{"compound": "GaAl2SbP2", "space_group": "P3m1", "method": "WC", "cell volume per atom [Å³ per atom]": 23}
{"compound": "cubic PtZrGe", "space_group": "F4̄3m", "system": "uniaxially strained by -1% along [110]", "method": "SevenNet-l3i5 (machine-learned potential)", "cell volume per atom [Å³ per atom]": 20, "observed": "unstrained PtZrGe (Pnma): volume 16.91 Å³/atom (295 K, diffraction)"}
{"compound": "tetragonal AlB₂N₂P", "space_group": "I4̄m2", "method": "PET-MAD-S 1.6 (machine-learned potential)", "cell volume per atom [Å³ per atom]": 9}
{"compound": "orthorhombic PdBa₂O₃", "space_group": "Immm", "method": "DFT-PBEsol", "cell volume per atom [Å³ per atom]": 17, "observed": "volume 17.39 Å³/atom (diffraction)"}